First-principles data

With DFT-r2SCAN, we obtain for trisodium vanadate (Na₃VO₄) (space group P6₃mc) a volume of 14.9 Å³ per atom.
With DFT-r2SCAN, we obtain for NiBaC (space group P3) a volume of 23.5 Å³ per atom.
With DFT-r2SCAN, we obtain for WVN₃ (space group Fddd) a volume of 10.3 Å³ per atom.
With r2SCAN+rVV10, we obtain for Mn₂SBr₂ (space group P-3m1) a volume of 22.4 Å³ per atom.
With r2SCAN+U, we obtain for MoZrBa₂O₆ (space group I4/mmm) a volume of 14.2 Å³ per atom.
Calculations on LuMn4Si3 (space group Cmcm) with DFT-r2SCAN yield a volume of 13.9 Å³ per atom.
Calculations on zinc tin antimonide (ZnSnSb₂) (space group Pmma) with r2SCAN+rVV10 yield a volume of 31.1 Å³ per atom.
Calculations on ZnPdNa (space group P4₁22) with DFT-r2SCAN yield a volume of 17.4 Å³ per atom.
Calculations on CuIrO2 (space group C2/m) with DFT-r2SCAN yield a volume of 11.0 Å³ per atom.
Calculations on GaCr₂Ti (space group Fm-3m) with DFT-PBEsol yield a volume of 13.4 Å³ per atom.
With r2SCAN+rVV10, we obtain for chromium(VI) oxide (CrO₃) (space group Ama2) a volume of 13.7 Å³ per atom. In the lab, it shows a volume of 14.71 Å³/atom (diffraction).
With DFT-r2SCAN, we obtain for Ta₄C₃ (space group P4₁22) a volume of 12.4 Å³ per atom.
Calculations on Ga₅ScAs (space group P4/mmm) with DFT-r2SCAN yield a volume of 18.4 Å³ per atom.
Calculations on Mg₃Sr₂S₅ (space group I4/mmm) with DFT-r2SCAN yield a volume of 23.8 Å³ per atom.
With DFT-r2SCAN, we obtain for BaHgGe2O6 (space group P42/n) a volume of 17.3 Å³ per atom.
With DFT-r2SCAN, we obtain for Cd₂SrO₃ (space group P-3m1) a volume of 14.2 Å³ per atom.